compound  symmetry  case  experiment  method  remark  highest optical phonon frequency at Γ [1/cm]
tetragonal HfNbC₂  P4/mmm, tetragonal  +3% biaxial strain in the (001) plane  -  PET-OMat-S (machine-learned potential)  without LO-TO splitting  616
diamond (carbon)  -  -  highest zone-centre phonon 1332 cm⁻¹ (diamond, single crystal, T2g, Raman)  revTPSS  without LO-TO splitting  1299
hexagonal WMoS₄  P6̄m2, hexagonal  +2.25% biaxial strain in the (0001) plane  -  GFN1-xTB (tight binding)  doubtful: it relaxed to a cell whose proportions differ from the given one's by over 8%; without LO-TO splitting  429
2H-SiC  P63mc  +1.2% biaxial strain in the (10-10) plane  unstrained SiC (3-layer polytype, F-43m): highest zone-centre phonon 795 cm⁻¹ (Raman)  PBEsol  without LO-TO splitting  802
tetragonal MgScTe₂I  I4̄m2, tetragonal  -  -  PBEsol  without LO-TO splitting  279
orthorhombic Hf₂SnGeO₈  Immm, orthorhombic  -2.4% uniaxial strain along [100]  -  PBEsol  without LO-TO splitting  790
cubic nickel diarsenide  Fm3̄m, cubic  +0.5% uniaxial strain along [110]  -  PBE  without LO-TO splitting  168
tetragonal GeSi₃  P4̄m2, tetragonal  -  Si0.75Ge0.25 (diamond-type random alloy, Fd-3m): highest zone-centre phonon 502 cm⁻¹ (film, 300 K, Raman scattering)  GFN1-xTB (tight binding)  without LO-TO splitting  435
MgCd2ZnTe4  P3m1  -  -  MACE-MPA-0+D3(BJ) (machine-learned potential)  without LO-TO splitting  264
In5ScN6  P31m  -  -  PET-MAD-S 1.6 (machine-learned potential)  without LO-TO splitting  579
Ga2TeSe  P63mc  -  -  PET-OMAD-S+D3(BJ) (machine-learned potential)  without LO-TO splitting  296
HfTi3Si3Ge  Pm  -  -  PET-OMAD-S (machine-learned potential)  without LO-TO splitting  438